When a neutral Sn_Pt center (11-fold site) in Pt₅AlSn in P4/mmm, No. 123 (relative to the pure elements, supercell of 28 atoms) is calculated with DFT-r2SCAN, the E_f is 0.06 eV. We ran DFT-PBEsol on SrSbO₂Cl in Cmcm, No. 63 and found that its shear modulus (VRH average) is 28.02 GPa, its Young's modulus (Voigt–Reuss–Hill average) is 71.76 GPa, its VRH Poisson's ratio is 0.281, its polycrystalline longitudinal sound velocity is 4.281 km/s and its polycrystalline shear wave velocity is 2.364 km/s. We ran PET-OMat-S (machine-learned potential) on Na₂PdNiO₄ in P2/m, No. 10 and found that its shear modulus (VRH average) is 63.88 GPa, its Young's modulus (Voigt–Reuss–Hill average) is 160.2 GPa and its VRH Poisson's ratio is 0.254. We ran r2SCAN+SOC on Ag substituting for Mo in MoP2 in Cmc21 (1 in 12) and found that its D(E) averaged from about 0.4 eV below to about 0.4 eV above E_F is 0.210 states/eV per atom. When Y substituting for Zr in ZrMoAl6 in P4/mmm (1 in 4) is calculated with DFT-r2SCAN, the D(E) averaged from about 0.4 eV below to about 0.4 eV above E_F is 0.330 states/eV per atom. We ran DFT-HSE06 on C substituting for O in Ba2BiTaO6 in R-3 (1 in 18) and found that its computed max. energy gap near E_F is 1.475 eV, its computed ε(lowest unoccupied) − ε(highest occupied) is 1.475 eV and its total spin moment per cell is 2 μB. Experiment gives Ba2BiTaO6 (R-3) a band gap of 3.2 eV (film, 40 nm, optical absorption). We ran PBEsol+DMFT on Au substituting for Fe in Lu2FeS4 in Fd-3m (1 in 4) and found that its long-time d-shell moment in the paramagnet (maximum over sites) is 3.475 μB and its largest instantaneous d-shell magnetic moment is 3.543 μB. We ran DFT-r2SCAN on V₃GaC in Cmcm, No. 63 and found that its volume is 12.0 Å³ per atom. When the (111) surface plane of AuCu3-type Pu₃Ga (film 7.7 angstroms in thickness) is calculated with PET-OMat-S (machine-learned potential) (remark: not the ground state), the surface energy is 0.92 J m⁻². We ran DFT-PBEsol on the (101) surface plane of Mg₄NiCu in P4/mcc, No. 124 (film 6.0 angstroms in thickness) and found that its computed band gap E_g is 0.00 eV. When a neutral Bi_Pd center in Ba₅Pd₂Bi in Fmmm, No. 69 (32-atom simulation cell) is calculated with vdW-DF3-opt2, the D(E) averaged from about 0.4 eV below to about 0.4 eV above E_F is 0.793 states/eV per atom. When Li2PtO3 in C2/m is calculated with r2SCAN+rVV10 (remark: doubtful), the directional harmonic mean hole mass ⟨1/m_h*⟩⁻¹ is 4.056 mₑ.